According to HSE06+D3(BJ), KrF2 in I4/mmm (at 4 GPa) has a calculated bandgap of 5.16 eV.
According to PBEsol, plumbic oxide in I4₁/amd, #141 (biaxial ε∥ = +2%, (100) plane) has a volume per atom of 16.5 Å³/atom. Experiment gives unstrained PbO2 (P42/mnm) a volume of 13.88 Å³/atom (diffraction).
At the optB86b-vdW level, Ag₂ScAlO₄ in P2/m, #10 shows a formation enthalpy of -2.28 eV per atom.
According to r2SCAN, neptunium disilicide in C2/c, #15 (biaxial ε∥ = +1.5%, (001) plane) has a calculated bandgap of 0.00 eV.